Compound  Space group  Functional  Mean atomic volume [A^3/atom]  observed
SnGe<sub>2</sub>Te<sub>2</sub>Se  P1, #1  DFT (PBEsol)  26.7  -
Mg2CdSe2S  Cmc21  MACE-MPA-0 (machine-learned potential)  26.8  -
AlCo<sub>3</sub>  Pm-3m, #221  DFT (PBE)  11.5  -
HfZr<sub>2</sub>TiS<sub>8</sub>  C222, #21  DFT (PBEsol)  21.9  -
WS<sub>3</sub>  P4/ncc, #130  r2SCAN+D3(BJ)  23.9  -
MoW<sub>2</sub>O<sub>9</sub>  P-3m1, #164  DFT (r2SCAN)  13.7  -
In<sub>3</sub>Ga<sub>2</sub>Al<sub>3</sub>N<sub>8</sub>  Cm, #8  DFT (PBEsol)  12.5  -
tetragonal AgGaS<sub>2</sub>  -  SevenNet-0 (machine-learned potential)  22.2  volume 21.15 Å³/atom (diffraction)